Calculated properties

compound, symmetry, system, functional, remark, result, observed
ordered Sr0.25Ca0.75Ge, "Cm, monoclinic", +1% [100] uniaxial strain, r²SCAN, -, mean atomic volume 25.9 Å³ per atom, -
Cd5S2Se2Te, R3m, -, LDA, -, mean atomic volume 21.8 Å³ per atom, -
Al6PdSc2, "P-3m1, trigonal", -, PET-MAD-S 1.6 (machine-learned potential), -, modulus of rigidity (Hill average) 43.56 GPa; isotropic Young's modulus in the Voigt–Reuss–Hill (VRH) scheme 111.9 GPa; stiffness matrix element C11 159.4 GPa; stiffness matrix element C12 38.49 GPa; stiffness matrix element C13 61.70 GPa; stiffness matrix element C33 137.5 GPa, -
InCu, "P63/mmc, hexagonal", +3% [1-100] uniaxial strain, LDA, -, lowest zone-center optical phonon frequency (negative if imaginary) 111.9 cm^-1, -
Li3Y6Al2In, Immm, -, rev-vdW-DF2, -, N(E) within ~0.4 eV of EF 0.821 states/eV per atom, -
Mo2Pt3Ni, P-6m2, -, HSEsol, -, modulus of rigidity (Hill average) 44.56 GPa; isotropic Young's modulus in the Voigt–Reuss–Hill (VRH) scheme 127.2 GPa; stiffness matrix element C11 342.8 GPa; stiffness matrix element C12 329.4 GPa; stiffness matrix element C13 184.8 GPa; stiffness matrix element C33 525.5 GPa, -
niobium diselenide, "C2/m, monoclinic", -, SCAN+rVV10, -, mean atomic volume 21.9 Å³ per atom, NbSe2 (P-6m2): volume = 21.56 Å³/atom (diffraction)
cesium hydrosulfide, "P21/m, monoclinic", +0.5% isotropic strain within the (010) plane, r²SCAN, -, computed Eg^dir 3.651 eV, -
ordered Mg0.2Hg0.8Se0.2Te0.8, "Imm2, orthorhombic", -, r2SCAN+rVV10, -, E_form -0.37 eV atom⁻¹, -
Ba6S5Te, C2/m, -, B1WC, -, mean atomic volume 33.3 Å³ per atom, -
VZnGe, "P4/nmm, tetragonal", -, HSE06, -, E_form -0.20 eV atom⁻¹, -
GaMn2Ge, "Fm-3m, cubic", -, r²SCAN, without LO-TO splitting, highest-frequency Γ mode without LO–TO splitting 185 cm^-1, -
stannite Cu2HgSiTe4, I-42m, -, LDA, -, mean atomic volume 27.0 Å³ per atom, -
beryllium sulfide, "P42/mnm, tetragonal", "+4.5% (001) biaxial strain, out-of-plane dimension fixed", PBEsol, -, E_strained − E_unstrained 33.34 meV atom⁻¹; direction-averaged in-plane stress σip (positive for tension) 7.651 GPa, -
FeGa2, Fddd, -, HSE06, -, electron band mass 2.16 mₑ, -
MoV2TiN4, "P3m1, trigonal", -, PET-OMat-S (machine-learned potential), -, mean atomic volume 9.3 Å³ per atom, -
Pb3Si3Ge2, "Pmm2, orthorhombic", -, optB88-vdW, -, longitudinal acoustic velocity (polycrystalline average) 3.356 km/s; polycrystalline transverse sound velocity 1.820 km/s; ΘD (elastic) 196.6 K, -
ordered BaAl1.5Ga0.5O4, "P1, triclinic", -, PBEsol, -, directional harmonic mean hole mass ⟨1/mh*⟩⁻¹ 1.661 mₑ; modulus of rigidity (Hill average) 37.94 GPa; isotropic Young's modulus in the Voigt–Reuss–Hill (VRH) scheme 99.01 GPa; max. Γ phonon freq. (computed cell) 901.9 cm^-1; energy relative to the composition-weighted average of BaAl2O4 and BaGa2O4 in their Ama2 forms 2.848 meV atom⁻¹; Poisson's ratio (Hill) 0.305, -
BeCd2Se3, P3m1, -, GLLB-SC, -, directional harmonic mean hole mass ⟨1/mh*⟩⁻¹ 0.367 mₑ, -
Li2KAs, "Pmmn, orthorhombic", -, TM, -, computed VBM–CBM gap 0.91 eV, -
AgCoZr4, "P4/mmm, tetragonal", -, PBEsol, without LO-TO splitting, highest-frequency Γ mode without LO–TO splitting 223 cm^-1, -
Al2C, "P63/mmc, hexagonal", -, optB88-vdW, -, mean atomic volume 13.6 Å³ per atom, -
AlPdHfLi, "F-43m, cubic", -, r²SCAN, -, directional harmonic mean hole mass ⟨1/mh*⟩⁻¹ 0.597 mₑ, -
Au2Cs3Cl, "P4/mmm, tetragonal", -, r²SCAN, -, static k value 8.2, -